Compound & Symmetry & System & Method & Volume [Å³ per atom] & measured \\
\hline
Cd$_2$PtLa & Cmcm & - & r2SCAN & 23.3 & - \\
PdNa$_2$Te & P6$_3$/mmc & - & r2SCAN & 23.4 & - \\
SrLiSb & P-62m & - & PBE & 28.6 & SrLiSb (Pnma): volume = 27.29 Å³/atom (diffraction) \\
Li7N2Cl & R3m & - & r2SCAN & 11.3 & - \\
Pt$_2$PdRh & P4/mmm & - & r2SCAN & 14.8 & - \\
RhFeSr$_2$O$_6$ & I4/mmm & - & r²SCAN+U & 12.1 & - \\
Ti$_4$H$_3$ & P-4m2 & - & r2SCAN & 11.1 & - \\
InMnCuSe$_3$ & Cm & - & r2SCAN & 24.7 & - \\
ZnO$_2$H$_2$ & Cmc2$_1$ & spin polarisation off & r²SCAN+rVV10 & 8.1 & ZnO2H2 (P212121): volume = 10.65 Å³/atom (50 K, diffraction) \\
Mn$_2$Cs$_3$F$_9$ & C2 & - & r²SCAN+U+rVV10 & 17.2 & - \\
MnYSrH$_6$ & P4/nmm & - & PBE & 10.3 & - \\
Ti$_5$SiAs$_2$ & I4/mcm & - & PBEsol & 15.0 & - \\
Mo$_2$BaO$_4$ & P-1 & - & r²SCAN+U & 15.6 & - \\
BaAlBO4 & I-4 & - & r2SCAN & 13.7 & - \\
GaZnAsTe & Cc & - & r²SCAN+rVV10 & 25.3 & - \\
Co$_2$RbF$_6$ & F-43m & - & r²SCAN+U & 14.0 & - \\
LiCsI$_2$ & P4/nmm & - & HSE06 & 42.6 & - \\
MnRbSb & P4/nmm & - & r²SCAN+rVV10 & 31.0 & volume = 31.60 Å³/atom (diffraction) \\
Pd$_2$TlO$_4$ & I4$_1$/a & - & PBE & 12.6 & - \\
CrWI6 & R3 & - & r²SCAN+rVV10 & 34.8 & - \\
MnRhZn2 & Fm-3m & - & r2SCAN & 13.6 & - \\
KLaSiSe4 & P21 & - & r²SCAN+rVV10 & 28.8 & - \\
MgRhSi & Pnma & - & r2SCAN & 15.3 & - \\
PtYb & Cmcm & - & r2SCAN & 21.8 & PtYb (Pnma): volume = 20.63 Å³/atom (diffraction) \\
NaIO$_3$ & Pc & - & r²SCAN+rVV10 & 16.0 & NaIO3 (Pna21): volume = 14.94 Å³/atom (diffraction) \\
Al$_{16}$Pd$_7$Hf$_6$ & Fm-3m & - & r2SCAN & 16.1 & - \\
ZnZr$_2$ & I4/mmm & - & PBE & 20.5 & - \\
NdNa$_3$O$_3$ & Imma & - & r2SCAN & 15.8 & - \\
Mn$_2$ZnO$_3$ & Imm2 & - & r2SCAN & 12.5 & - \\
ErNaSe$_2$ & Fd-3m & - & PBE & 25.4 & - \\
Hg$_3$RhK & Pm-3m & - & r2SCAN & 28.9 & - \\
U$_2$MoO$_{11}$P & I-4m2 & - & r2SCAN & 20.4 & - \\